| Formula | Symmetry | System | Functional | Remark | Result | experiment |
|---|---|---|---|---|---|---|
| CoRhF6 | R-3, No. 148 | - | CHGNet 0.3.0 (machine-learned potential) | without LO-TO splitting | highest zone-center phonon frequency 427 cm⁻¹ | - |
| WSTe | - | neutral S-on-W antisite (6-fold site) in a sheet, 36-atom cell | DFT-HSE06 | - | ionization potential 5.00 eV | - |
| Y4ZnAl3 | P4/mmm, No. 123 | (110)-oriented surface, 7.5 Å film | DFT-r2SCAN | - | mean distance to the nearest neighbour 3.081 Å; distance between the film's outermost nuclei 5.223 Å; shortest distance between two atoms 2.996 Å | - |
| AgAl | P21/m | (001) surface, 13.3 Å film | r2SCAN+D3(BJ)-ATM+SOC | doubtful | density of states within about 0.2 eV of the Fermi level 0.246 states/eV per atom | - |
| CaIr4Si2 | P42/mnm | neutral Ir-on-Ca antisite, 28-atom cell | OFR2 | - | density of states within about 0.4 eV of the Fermi level 0.709 states/eV per atom | - |
| Sc4Co3Cu | P4/mmm, No. 123 | - | DFT-r2SCAN | - | net magnetic moment 0.12 μB per atom | - |
| In2GaP3 | P2_1, No. 4 | neutral missing phosphorus atom (next to 1 Ga and 3 In), 24-atom cell, from the pure elements | DFT-r2SCAN | - | formation energy 2.90 eV | - |
| Zr2Ti4NbN7 | Immm, No. 71 | manganese replacing titanium (site 1 of 2), 12.5% Mn | DFT-PBEsol | - | density of states within about 0.4 eV of the Fermi level 0.414 states/eV per atom; spin polarisation near the Fermi level 6.18 %; net spin moment of the cell 4.101 μB; largest spin moment on one atom 3.521 μB | - |
| ZrMoSe3Te | P3m1 | As substituting for Se (site 2 of 3), 1 in 12 | DFT-HSE06 | doubtful: it includes the strain energy of another functional's geometry | substitution energy 1.40 eV | - |
| CuGaTe2 (copper gallium telluride) | - | (110) surface slab, about 8 Å thick, with Se for the outermost Te | DFT-HSE06 | - | electron affinity 3.72 eV | - |
| SrPtZn | P4/nmm, No. 129 | neutral strontium-on-zinc antisite, 24-atom cell, from the pure elements | r2SCAN+SOC | - | formation energy 1.16 eV | - |
| fluorite calcium fluoride | - | - | DFT-HSE06 | - | volume 13.6 Å³ per atom | volume = 13.58 Å³/atom (diffraction) |
| MgLa2GeO6 | R-3, No. 148 | sodium replacing lanthanum, 1 in 8 | DFT-PBEsol | doubtful | net spin moment of the cell 1.118 μB; largest spin moment on one atom 0.069 μB | - |
| CoCuSn2 | P-6m2, No. 187 | neutral missing tin atom (next to 6 Co), 32-atom cell | AM05 | - | density of states within about 0.4 eV of the Fermi level 0.762 states/eV per atom | - |
| SrW4O12 | Im-3m | - | vdW-DF2 | - | density of states within about 0.4 eV of the Fermi level 0.143 states/eV per atom | - |
| VNi3 | P6_3/mmc, No. 194 | - | DFT-r2SCAN | - | volume 10.9 Å³ per atom | VNi3 (I4/mmm): volume = 11.31 Å³/atom (diffraction) |
| Ba8Sr6Ir | R-3, No. 148 | (11-20)-oriented surface, 11.4 Å film | mBEEF | - | computed band gap 0.00 eV | - |
| KCuCl2 | - | (11-20) film, about 10 Å thick (on the ordered crystal's own axes), with Rb for the outermost K | DFT (LDA) | - | electron affinity 2.43 eV | - |
| NbMo8 | I4/mmm, No. 139 | (110)-oriented surface, 20.0 Å film | DFT (LDA) | - | work function 4.46 eV | - |
| CoGa3 | P42/mnm | (100) surface, 6.2 Å film | DFT-PBEsol | - | density of states within about 0.2 eV of the Fermi level 0.773 states/eV per atom | - |
| titanite-type CaGe2O5 | C2/c, No. 15 | - | DFT-r2SCAN | - | lattice constant a 6.558 Å; lattice constant b 8.787 Å; lattice constant c 6.887 Å | - |
| TiMoAlC | P6_3mc, No. 186 | - | DFT-r2SCAN | - | density of states within about 0.4 eV of the Fermi level 0.415 states/eV per atom | - |
| Cu3AsS4 | P-43m | Pd substituting for As, 1 in 4 | HSE12s | - | density of states within about 0.4 eV of the Fermi level 0.226 states/eV per atom | - |
| V4GaGeC2 | P-6m2 | (11-20) surface, 7.3 Å film | PET-MAD-S 1.6 (machine-learned potential) | - | surface energy 2.62 J/m² | - |